DFT results

PBEsol+DMFT run on PtCuNi (P3m1) finished: highest long-lived on-site d-electron moment in the paramagnetic (PM) phase = 0.552 μB, largest instantaneous d-shell magnetic moment = 1.054 μB, quasiparticle mass enhancement = 2.121
HSE run on MnMoF6 (P63/mmc) finished: largest local magnetic moment (spin contribution) = 4.750 μB
GGA-PBEsol run on orthorhombic HfNb2P (Cmcm, orthorhombic) finished: DOS near EF (about ±0.2 eV) = 0.455 states/eV per atom
GGA-PBEsol run on orthorhombic MoMn2B4 (Immm, orthorhombic) finished: magnetic moment = 0.5 Bohr magnetons per atom
GGA-PBEsol run on Mn5SeTe4 (I-4m2) (remark: not the ground state) finished: magnetic moment = 2.4 Bohr magnetons per atom
r2SCAN+D3(BJ) run on monoclinic Nb2MoWSe8 (Pm, monoclinic), (001) in-plane biaxial strain of -2% (remark: doubtful: the cells may differ in a second way, such as a distortion that only some of them made, so their differences needn't come from the stated change) finished: reflectance (589 nm) = 35.93 %, optical constant n at 589 nm = 3.928, optical constant k at λ = 589 nm = 0.488, optical constant n at 193 nm = 1.768, optical constant k at λ = 193 nm = 2.207
GGA-PBEsol run on Ni3Se (Cmcm) finished: crystal density = 8.878 g/cm3, mean NN distance = 2.275 angstrom, a-axis length = 6.820 angstrom, cell length c = 4.921 angstrom, average of the 2 shortest interatomic distances from the Ni site = 2.301 angstrom
r2SCAN+SOC run on tetragonal LaMnIn5 (P4/mmm, tetragonal), (100) in-plane biaxial strain of +1% finished: magnetic moment = 0.5 Bohr magnetons per atom
HSE run on Li2SiSeO6 (R3), on the lattice of Li2SiTeO6 finished: conduction-band effective mass = 0.70 mₑ
GGA-PBEsol run on rock salt indium arsenide (Fm-3m, cubic) (remark: without LO-TO splitting) finished: maximum zone-center phonon frequency (no LO-TO splitting) = 124 cm^-1; vs measured: InAs (F-43m): highest zone-centre phonon = 214.8 cm⁻¹
MACE-MPA-0 (machine-learned potential) run on orthorhombic vanadium monoselenide (VSe) (Cmcm, orthorhombic) (remark: doubtful) finished: V/N = 18 Å^3/atom; vs measured: VSe (P63/mmc): volume = 16.59 Å³/atom (diffraction)
GGA-PBEsol run on triclinic Na2ZnBr2I2 (P1, triclinic) finished: V/N = 36 Å^3/atom
GGA-PBEsol run on cubic Lu2Pt2O7 (Fd-3m, cubic), (111) in-plane biaxial strain of -2.4% finished: hole conductivity effective mass (directional harmonic mean) = 1.344 mₑ, median photon energy of the optical transitions = 5.601 eV, E_strained − E_unstrained = 17.30 meV per atom, average in-plane stress (tensile positive) = -9.886 GPa
GGA-PBEsol run on tetragonal Y2ZrO2 (I4/mmm, tetragonal) finished: B0 = 59 GPa
r²SCAN run on CrCo (Pnma) finished: a-axis length = 4.295 angstrom, length of lattice vector b = 3.956 angstrom, cell length c = 4.963 angstrom, crystal density = 8.738 g/cm3, mean NN distance = 2.413 angstrom, minimum first-shell coordination distance d_min of Cr = 2.413 angstrom
r²SCAN run on tetragonal diplatinum silicide, +2% [110] uniaxial strain, lateral dimensions fixed finished: DOS near EF (about ±0.2 eV) = 0.261 states/eV per atom, Fermi velocity averaged over the Fermi surface = 10.27 10⁵ m/s, E_strained − E_unstrained = 8.256 meV per atom, uniaxial stress σ (positive in tension) = 8.181 GPa